Computed values

| Formula | Symmetry | Case | Functional | Remark | Result | observed |
|---|---|---|---|---|---|---|
| VMo<sub>3</sub>Se<sub>4</sub>Te<sub>4</sub> | Pm | -1.5% uniaxial deformation along [010] | rev-vdW-DF2 | - | density of states within about 0.4 eV of the Fermi energy 0.412 states/eV per atom; strain energy E<sub>s</sub> 1.856 meV atom⁻¹; tension-positive uniaxial stress -1.635 GPa | - |
| BiSn<sub>2</sub>Au<sub>6</sub>Ni<sub>3</sub> | P3m1 | - | GGA-PBEsol | - | heat of formation 0.03 eV per atom | - |
| BiGaMg<sub>2</sub>O<sub>6</sub> | R3 | - | TPSSh | - | calculated minimum vertical band gap 2.319 eV | - |
| InAlPAs | P3m1 | - | LDA | - | transverse elastic wave velocity in the polycrystal 2.869 km/s; Debye temperature from elastic constants 332.2 K | - |
| MgZn3Po4 | P-43m | - | GGA-PBEsol | - | Hill shear modulus 14.40 GPa; Hill-averaged Young's modulus 38.45 GPa; elastic stiffness c11 51.59 GPa; elastic stiffness c12 32.52 GPa; elastic stiffness c44 18.99 GPa; Voigt-Reuss-Hill Poisson ratio ν<sub>VRH</sub> 0.335 | - |
| Ga<sub>6</sub>Cr<sub>6</sub>Mn | Immm | - | LDA (VWN) | - | density of states within about 0.4 eV of the Fermi energy 0.798 states/eV per atom; DOS spin polarization near E<sub>F</sub> 10.53 %; maximum local spin moment 3.381 μB | - |
| AuPdSi<sub>4</sub> | P4/mmm | - | PET-OMat-S (machine-learned potential) | doubtful: the cell is unstable against strain in DFT | elastic stiffness c44 4.31 GPa; Voigt-Reuss-Hill Poisson ratio ν<sub>VRH</sub> 0.464; longitudinal sound speed in the polycrystalline material 4.549 km/s; transverse elastic wave velocity in the polycrystal 1.177 km/s; Debye temperature from elastic constants 154.3 K | - |
| Pd<sub>2</sub>Pt<sub>7</sub>Cu<sub>5</sub>W<sub>2</sub> | I-42m | - | EAM (force field) | - | elastic stiffness c44 94.94 GPa; Voigt-Reuss-Hill Poisson ratio ν<sub>VRH</sub> 0.386; longitudinal sound speed in the polycrystalline material 4.154 km/s; transverse elastic wave velocity in the polycrystal 1.793 km/s; Debye temperature from elastic constants 249.8 K | - |
| Nb3Ti2Mo2 | R-3m | - | r²SCAN | - | crystal density 7.961 g cm⁻³; average nearest-neighbor distance 2.656 angstrom; lattice parameter along the a axis 4.607 angstrom; unit-cell edge length c 19.29 angstrom; mean bond length between the Ti site and its 14 nearest neighbours 2.986 angstrom | - |
| Sr<sub>3</sub>Ga<sub>3</sub>Ge<sub>2</sub>TaO<sub>14</sub> | P321 | +3% biaxial strain parallel to (0001) | GGA-PBEsol | doubtful | hole conductivity effective mass (directional harmonic mean) 2.909 m0 | - |
| BiN<sub>9</sub> | R-3 | - | HSE06+D3 | - | calculated minimum vertical band gap 3.845 eV; hole conductivity effective mass (directional harmonic mean) 1.970 m0 | - |
| GaCr | Pm-3m | - | PBEsol+DMFT | - | largest long-lived d-shell local moment in the paramagnetic state 2.823 μB; largest instantaneous d-electron local moment 3.255 μB | - |
| Hg<sub>3</sub>CdSTe<sub>3</sub> | Pmm2 | - | GGA-PBEsol | - | crystal density 7.338 g cm⁻³; average nearest-neighbor distance 2.689 angstrom; lattice parameter along the a axis 4.489 angstrom; unit-cell edge length b 8.986 angstrom; unit-cell edge length c 6.333 angstrom; mean bond length between the Cd site and its 4 nearest neighbours 2.703 angstrom | - |
| BiBa<sub>4</sub>O<sub>6</sub> | R-3c | -2.4% biaxial strain parallel to (10-10) | r²SCAN | - | density of states within about 0.4 eV of the Fermi energy 0.235 states/eV per atom; strain energy E<sub>s</sub> 10.17 meV atom⁻¹; mean biaxial stress (tension positive) -3.702 GPa | - |
| Mg2PdAl | P63/mmc | - | OFR2 | - | density of states within about 0.2 eV of the Fermi energy 0.304 states/eV per atom | - |
| cubic AlN | F-43m | pressurized to 3 GPa | evGW0@r²SCAN | - | calculated minimum vertical band gap 6.591 eV | AlN (F-43m): smallest direct gap = 5.93 eV (film, spectroscopic ellipsometry) |
| TaNb4Ru5 | P2/m | +1.6% uniaxial strain along [001] | GGA-PBEsol | - | density of states within about 0.2 eV of the Fermi energy 0.660 states/eV per atom; tension-positive uniaxial stress 3.909 GPa | - |
| AlFe<sub>2</sub>S<sub>2</sub> | I4/mmm | - | SCAN | - | density of states within about 0.2 eV of the Fermi energy 0.302 states/eV per atom | - |
| GaZnHf | P6<sub>3</sub>/mmc | - | PET-OMat-S (machine-learned potential) | - | Hill shear modulus 74.55 GPa; Hill-averaged Young's modulus 183.7 GPa; elastic stiffness c11 205.2 GPa; elastic stiffness c12 63.46 GPa; elastic stiffness c13 76.01 GPa; elastic stiffness c33 186.0 GPa | - |
| MnCoNbSi₂ | I4̄m2, No. 119 | in the MnCoZrSi₂ lattice | GGA-PBEsol | - | magnetization M 0.32 μ_B/atom | - |
| langasite Ba<sub>3</sub>Fe<sub>3</sub>Si<sub>2</sub>TaO<sub>14</sub> | - | ↑↑↓ | r²SCAN | - | maximum local spin moment 3.742 μB; energy difference E − E(ferromagnetic start) -25.71 meV per Fe atom | - |
| Hg<sub>4</sub>CdSeTe<sub>4</sub> | Imm2 | -2% biaxial strain parallel to (001) | r²SCANh | - | V/N 33.4 Å³/atom | - |
| Ni<sub>6</sub>CrSi | P4/mmm | - | GGA-PBEsol | - | V/N 10.5 Å³/atom | - |
| SnVTa<sub>2</sub>Se<sub>8</sub> | P3m1 | - | rev-vdW-DF2 | - | V/N 22.8 Å³/atom | - |